Nb4TaN5 in No. 187 ((0001) plane strained biaxially by +1.5%) was studied in DFT (PBE), where its DOS within ~0.2 eV of EF equals 0.110 states/eV per atom. Within DFT (PBEsol), Sn2STe in No. 123 (under an applied pressure of 0.5 GPa) is found to have a theoretical energy gap of 0.00 eV. Within MACE-MPA-0 (machine-learned potential), a 2D sheet of VTeSe (same cell size and shape as NbTeSe) is found to have a softest optical mode frequency at q = 0 (negative if unstable) of 89.13 cm-1. Within PW91, rock-salt LuSe is found to have a theoretical energy gap of 0.00 eV. Within PET-MAD-S 1.6 (machine-learned potential), Ni3CoGe2Si2 in No. 6 ((001) plane strained biaxially by +4.5%) is found to have a volume per atom of 12.9 Å³ per atom. Heusler Co2FeGe was studied in DFT (PBE), where its magnetization M equals 1.39 Bohr magnetons per atom. Measurements on it find a saturation moment per atom of 1.435 μB (full-Heusler). Ga3Au in No. 38 ((001) plane strained biaxially by +1.5%) was studied in DFT (PBEsol), where its theoretical energy gap equals 0.00 eV. W4S3Se5 in No. 156 (ordering with P3m1 symmetry, 10% of pairs unlike) was studied in HSEsol (remark: doubtful: it includes the strain energy of another functional's geometry), where its relative energy vs. the P3m1 ordering with 30% heteroatomic pairs equals 2.836 meV/atom.